L12 TiNi3 by r2SCAN meta-GGA → volume 11.4 Å³ per atom [lab value: TiNi3 (P63/mmc): volume 11.67 Å³/atom (diffraction)]
GeBi2Te4, ultrathin sheet, +0.5% biaxial strain in its plane by DFT (PBEsol) (remark: doubtful) → electron affinity 4.31 eV
AuCo4In3 (P-6m2, No. 187), at 2.5 GPa by DFT (PBE) → density of states within about 0.2 eV of the Fermi level 1.019 states/eV per atom, spin polarisation near the Fermi level -64.13 %, largest spin moment on one atom 1.857 μB
cinnabar-type HgO by PBE+D4 → energy relative to the Pnma structure 1.08 meV/atom